Computed values

[optB86b-vdW] AgMgInCl6 (No. 149): density = 3.51 g/cm3, energy relative to competing phases = 5 meV atom⁻¹
[Boltzmann equation in r2SCAN+rVV10] SrCdAsF (No. 129), temperature: 300: lattice thermal conductivity (κ_xx + κ_yy + κ_zz)/3 at 300 K (r2SCAN, BTE) = 2.81 W m-1 K-1
[r2SCAN+U] Li2NiF4 (dilithium nickel tetrafluoride) (No. 74): total magnetic moment per atom = 0.0 μB/atom
[DFT (r2SCAN)] AgAlSeS (P3m1): density = 5.14 g/cm3, energy relative to competing phases = 89 meV atom⁻¹, cohesive energy = 3.72 eV per atom
[Boltzmann equation in PET-MAD, on a structure that the potential relaxed and DFT didn't] AgY3SiS7 (No. 173), temperature: 300: relative coherence contribution to the lattice thermal conductivity at 300 K (BTE, machine-learned potential) = 22 %, four-phonon scattering fraction for heat-carrying phonons at 300 K (BTE, MLIP) = 6 %, phonon mean free path at 50% cumulative lattice thermal conductivity at 300 K (BTE, machine-learning potential) = 13.9 nm, lattice thermal conductivity along the a axis at 300 K from the Boltzmann transport equation with a machine learning interatomic potential = 1.02 W m-1 K-1, lattice thermal conductivity along the b axis at 300 K from the Boltzmann transport equation with a machine-learning potential = 1.02 W m-1 K-1, lattice thermal conductivity along the c axis at 300 K (BTE, MLIP) = 1.90 W m-1 K-1
[DFT (r2SCAN)] RbSCN (rubidium thiocyanate) (No. 8): clamped-ion permittivity ε_∞ computed with the r2SCAN functional = 2.74
[r2SCAN+rVV10] NASICON-type silver zirconium phosphate: ΔH_f = -2.8 eV per atom
[DFT (r2SCAN)] ScIr2Al (No. 225): total magnetic moment per atom = 0.0 μB/atom
[anisotropic Eliashberg theory in PBEsol] CaInSn2 (No. 123): anisotropic Eliashberg T_c = 3.0 K
[DFT (r2SCAN)] NaLaZr2O6 (Pmc21): cell volume per atom = 13 Å^3/atom
[DFT (r2SCAN)] LaYCF (P-3m1): ΔH_f = -1.7 eV per atom
[DFT (r2SCAN)] ScCo2Al (Fm-3m): cell volume per atom = 13 Å^3/atom
[DFT (r2SCAN)] Ca4Ge3Si2O14 (No. 150): calculated direct band gap = 4.48 eV
[DFT (r2SCAN)] Pt4In4Al (No. 166): width of the photon-energy range with indefinite permittivity = 0.00 eV, CIE 1976 a,b chroma = 10, L* colour parameter = 81, a* = 1, CIELAB yellow-blue coordinate b* = 10, minimum plasma frequency over polarization directions = 5.39 eV
[r2SCAN+rVV10] PbI2 (C2/m): cell volume per atom = 40 Å^3/atom; vs lab value: PbI2 (R-3m): volume = 41.84 Å³/atom (diffraction)
[r2SCAN, harmonic] CaRhH3 (No. 221): r2SCAN frequency of the lowest optical mode at Γ (negative values denote imaginary frequencies) = 171 cm⁻¹, r2SCAN maximum zone-center phonon frequency without the nonanalytic correction = 1243 cm⁻¹, min. cell-doubling phonon freq. (r2SCAN, imaginary as negative) = 105 cm⁻¹, largest imaginary phonon frequency (r2SCAN, given as negative, 0 if none) = 0 cm⁻¹, ω_max (r2SCAN) = 1429 cm⁻¹, phonon DOS centroid (r2SCAN) = 630 cm⁻¹